Calculated properties

Calculations on CoAu2Cu (C2/m) with GGA-PBEsol yield a density of states within about 0.2 eV of the Fermi energy of 1.007 states/eV per atom, a Fermi velocity averaged over the Fermi surface of 2.636 10⁵ m/s, a spin polarization around the Fermi energy of -72.42 % and a maximum local spin moment of 1.726 μB.
With HSE06@PBE, we obtain for matlockite (PbFCl) (P4/nmm) a calculated Eg of 4.51 eV. Measurements on it find an optical gap of 4.59 eV (single crystal, transmission edge).
Calculations on MgO2 (Pa-3) (+1% biaxial strain in the (110) plane, other dimensions held) with DFT-LDA yield a frequency of the lowest Γ-point optical mode (negative values denote imaginary frequencies) of 219.1 1/cm, an ε∞ (isotropic average) of 3.011 and an orientationally averaged refractive index in the long-wavelength limit of 1.735.
With GGA-PBEsol, we obtain for ordered CdSe₀.₅Te₀.₅ (R3m) a GH of 14.75 GPa, an aggregate Young's modulus Y (VRH) of 39.98 GPa and a relative energy E_rel (reference: P3m1 structure) of -2.88 meV atom⁻¹.
Calculations on GaAl6NAs6 (Cm) with PET-MAD-S 1.6 (machine-learned potential) yield a GH of 44.44 GPa, an aggregate Young's modulus Y (VRH) of 111.5 GPa, a Poisson's ratio from the Hill-averaged bulk and shear moduli of 0.255, a longitudinal acoustic velocity (polycrystalline average) of 5.811 km s⁻¹, a polycrystalline shear wave velocity of 3.332 km s⁻¹ and a θD^el of 402.0 K.
Calculations on Fe₅Co₃Ni₂ (Cmmm) (biaxially strained by +1% in the (001) plane) with GGA-PBEsol yield a volume of 10.8 Å³/atom.
Calculations on Ba₂LaSbO₆ (R3̄) (biaxially strained by -2% in the (0001) plane) with DFT-LDA yield an effective mass of electrons of 0.64 m_e.
Calculations on CdZn₂O₃ (P3m1) (biaxially strained by +2% in the (0001) plane) with GGA-PBE yield a lattice parameter a of 3.440 Å, a length of lattice vector c of 16.39 Å, a crystallographic density Dx of 5.756 g/cm3, an average nearest-neighbor distance ⟨dNN⟩ of 2.030 Å, a d_min(Cd–first shell) of 2.171 Å and a longest center-to-vertex distance in the Cd coordination polyhedron of 2.242 Å.
With GW (G0W0@PBEsol), we obtain for anatase TiO₂ (uniaxially strained by +1% along [110]) a calculated lowest direct band-gap energy E_dir of 4.030 eV. Measurements on unstrained TiO2 (anatase, I41/amd) find a smallest direct gap of 3.98 eV (experiment quoted from earlier work).
Calculations on ordered Sn₀.₂₅Si₀.₇₅O₂ (Immm) with GGA-PBEsol yield a volume of 8.9 Å³/atom.
Calculations on a two-dimensional crystal of ordered TiS₁.₅Se₀.₅ with r²SCAN yield a CBM depth below vacuum of 5.85 eV.
Calculations on K₂Sn₂Se₅ (C2/c) (at 4.5 GPa) with GGA-PBEsol (remark: doubtful: the k-points may have missed a band edge, or a crossing of bands) yield an orientationally averaged effective hole mass (harmonic average) of 0.815 m_e.